Simulation summary

At the DFT (PBEsol) level, W3TaSi2C6 (space group P3m1) (remark: without LO-TO splitting) shows a highest Γ-point phonon frequency of 756 1/cm.

According to PET-OMat-S (machine-learned potential), TiPtNiAl (space group F-43m, no. 216) has a mean atomic volume of 14 A^3/atom.

According to HSE06 hybrid DFT, CaZnSe2 (space group R-3m) has a C13 of 38.70 GPa, a C33 of 110.9 GPa, a C44 of 21.63 GPa, an isotropic Poisson ratio (VRH) of 0.377, a longitudinal sound velocity vl (polycrystalline) of 4.171 km/s and a polycrystalline shear wave velocity of 1.852 km/s.

According to HSE06 hybrid DFT, ottemannite tin sesquisulfide has a calculated band-gap energy of 1.2 eV. Experiment gives it a band gap of 1.1 eV (single crystal, 300 K, indirect, XPS and IPES).

At the r2SCAN meta-GGA level, HfPt2Ga (space group P63/mmc) shows a lattice constant a of 4.272 angstrom, a lattice constant c of 8.606 angstrom, a volumetric mass density of 15.59 g/cm³, an average nearest-neighbor distance of 2.644 angstrom, a minimum distance from Hf to its nearest neighbors of 2.831 angstrom and a longest Hf bond length in the first coordination shell of 3.273 angstrom.

According to r2SCAN meta-GGA, LaOH (space group R-3m) has a mean atomic volume of 16 A^3/atom.

According to HSE06 hybrid DFT, Mg3HgS4 (space group Cmmm, no. 65) (+1.8% shear strain between [100] and [010]) has an average nearest-neighbor distance of 2.614 angstrom, a minimum distance from Mg to its nearest neighbors of 2.581 angstrom and a longest Mg bond length in the first coordination shell of 2.659 angstrom.

At the HSE06 hybrid DFT level, VIr (space group I41/amd, no. 141) shows a heat of formation of -0.5 eV atom⁻¹.

At the HSE06 hybrid DFT level, WC-type niobium nitride (space group P-6m2, no. 187) (-2% uniaxial strain along [11-20]) shows a lowest zone-centre optic mode frequency (negative when imaginary) of 545.7 1/cm.

According to PBEsol+D3(BJ), CuGaI4 (space group I-4, no. 82) (at 1.5 GPa) has a mean atomic volume of 30 A^3/atom. Measurements on CuGaI4 (I-4) at ambient pressure find a volume of 35.91 Å³/atom (diffraction).

At the TPSSh level, chalcopyrite silver aluminum sulfide shows a calculated direct band gap of 2.885 eV. Experiment gives it a band gap of 3.13 eV (chalcopyrite).

At the HSE06 hybrid DFT level, Sc3Sb2Se (space group Immm, no. 71) (-1.2% uniaxial strain along [100]) shows a mean atomic volume of 23 A^3/atom.

At the RPA@r²SCAN level, CsCl-type rhodium aluminide shows a heat of formation of -1.1 eV atom⁻¹. Experiment gives it a formation enthalpy of -212.7 kJ/mol (powder, direct synthesis calorimetry).

According to HSE06 hybrid DFT, Ga2BAlN3Sb (space group Pm, no. 6) has a calculated band-gap energy of 0.0 eV.

At the r2SCAN meta-GGA level, NaIrSe2 (space group P-3m1, no. 164) shows a directionally averaged hole effective mass (harmonic mean) of 0.953 mₑ.

At the optPBE-vdW level, CaSnTeO6 (space group P312, no. 149) shows a ΘD (elastic) of 433.9 K.